Task: estimate the RPA@r2SCAN result for HfTiSi2C4 (P3m1, No. 156).
Answer: heat of formation -0.14 eV per atom

Task: estimate the DFT-PBEsol result for magnesium copper oxide (MgCu7O8) (Cm, No. 8).
Answer: atomic volume 11.2 Å^3/atom

Q: What does PET-OMat-S (machine-learned potential) give for mercury beryllium sulfide (Hg3Be2S5) (R3m, No. 160) (uniaxially strained by -3% along [0001])?
A: The E(ε) − E(0) is 6.667 meV per atom and the σ_uniaxial (tensile > 0) is -3.162 GPa.

Q: What does PBEsol+SOC give for iron titanium arsenide (FeTiAs) (P-62m, No. 189)?
A: The net magnetization is 0.53 Bohr magnetons per atom.

In the lab, RbAuCl4 (C2/c) shows a volume of 29.33 Å³/atom (diffraction).
Q: What does PET-OMAD-S+D3(BJ) (machine-learned potential) give for RbAuCl4 (P21/c)?
A: The atomic volume is 27.0 Å^3/atom.

Measurements on unstrained Ni (Fm-3m) find a band gap of 0 eV (a metal, no gap).
Task: estimate the PBEsol+SOC result for face-centered cubic Ni (biaxially strained by +1.5% in the (110) plane, cell otherwise fixed).
Answer: calculated electronic band gap 0.00 eV

Task: estimate the PET-MAD-S 1.6 (machine-learned potential) result for Y2NBi (P4/nmm).
Answer: atomic volume 23.3 Å^3/atom

Q: What does DFT (LDA) give for ordered Hf1.5Ti0.5Pt3 (Amm2, No. 38) (remark: doubtful: it includes the strain energy of another functional's geometry)?
A: The heat of formation is -1.02 eV per atom.